Simulation summary

monoclinic ordered Sn1.5GeSi0.5N4 in Pm / PBE0@PBE / calculated Eg 3.04 eV
monoclinic TiTaWVC2 in Pm / PBE / volume per atom 12.6 Å^3/atom
TiMoS4, 2D sheet / PBEsol / formation energy per atom -1.02 eV atom⁻¹
cubic ordered Ba0.5Sr0.5Hf0.5Ti0.5O3 in F-43m, (001) plane strained biaxially by -0.75% / MACE-MPA-0 (machine-learned potential) / strain energy 1.629 meV per atom / average in-plane normal stress (+ tensile, − compressive) -2.603 GPa
Au2Ag7Sn3 in Amm2 / PET-OMAD-S (machine-learned potential) / formation energy per atom 0.06 eV atom⁻¹
hexagonal ScCo3P2 in P6/mmm, +1.2% shear deformation between [1-100] and [0001] / PET-OMat-S (machine-learned potential) / strain energy 0.441 meV per atom / shear stress component 0.934 GPa
tetragonal TaSbO5 in I4mm / LDA / calculated lowest direct bandgap 1.968 eV
TiCrCSi in R3m / MACE-MPA-0 (machine-learned potential) / volume per atom 11.8 Å^3/atom
rhombohedral MoTeSe in R3m, (0001) plane strained biaxially by +2% / optB88-vdW / volume per atom 24.7 Å^3/atom
trigonal Ti2NbMoS8 in P3m1 / PBE+D3(BJ) / formation energy per atom -1.18 eV atom⁻¹
tetragonal NiCuAl2 in P4/mmm, (001) plane strained biaxially by -1% / PBEsol / average DOS within approximately ±0.2 eV of the Fermi level 0.221 states/eV per atom
orthorhombic Y3In5N8 in Cmm2 / PBE (remark: doubtful: it includes the strain energy of another functional's geometry) / formation energy per atom -0.44 eV atom⁻¹
tetragonal YBaCuFeO5 in P4mm, uniaxial strain ∥ [001]: +1.5% / LDA / volume per atom 12.1 Å^3/atom
Heusler MnFe2Al in Fm-3m / LDA (remark: not the ground state) / total magnetic moment per atom 0.51 μ_B/atom; vs experimental value: saturation moment per atom 0.295 μB (spontaneous magnetisation)
orthorhombic WRe in Cmmm, +2% biaxial (100) strain at constant perpendicular cell length / r2SCAN / average DOS within approximately ±0.2 eV of the Fermi level 0.792 states/eV per atom / mean Fermi velocity ⟨vF⟩ 6.998 10⁵ m/s / strain energy 26.69 meV per atom / average in-plane normal stress (+ tensile, − compressive) 13.68 GPa
tetragonal KAg2PS4 in I-42m, (100) plane strained biaxially by +1% / PBE / electron band mass 0.24 m0
In4P3Sb in P3m1, on the lattice of In4As3Sb / PET-OMat-S (machine-learned potential) / arithmetic mean of the Voigt and Reuss shear moduli 22.82 GPa / modulus of elasticity (Hill average) 55.17 GPa / C11 59.32 GPa / C12 15.88 GPa / C13 15.22 GPa / C33 74.33 GPa
monoclinic ordered Ta0.75Nb0.25N in C2/m / PBEsol / average DOS within approximately ±0.4 eV of the Fermi level 0.172 states/eV per atom / total energy with respect to the Imm2-ordered phase -0.546 meV per atom
monoclinic Pb2ZrSnO6 in Cm / PBEsol / electron band mass 0.34 m0
delafossite silver indium oxide in R-3m / optB88-vdW / bulk modulus 112 GPa
orthorhombic ScPb2NbO6 in Amm2, (100) plane strained biaxially by +1% / HSEsol / calculated lowest direct bandgap 3.796 eV; vs experimental value: unstrained ScPb2NbO6 (alloy, Pm-3m): band gap 3.2 eV (optical absorption edge)
rhombohedral HfSi3C2Ge2 in R3m / PET-OMat-S (machine-learned potential) / bulk modulus 117 GPa
NiAs-type CrSb in P63/mmc, spins ferromagnetic / PBEsol / volume per atom 19.3 Å^3/atom; vs experimental value: CrSb (P63/mmc): volume 19.88 Å³/atom (diffraction)
lead(II) oxide, 2D sheet, isotropic in-plane strain of +0.75% / r²SCAN+rVV10+SOC / strain energy 0.886 meV per atom / avg. in-plane σ2D (tension > 0) 0.485 N/m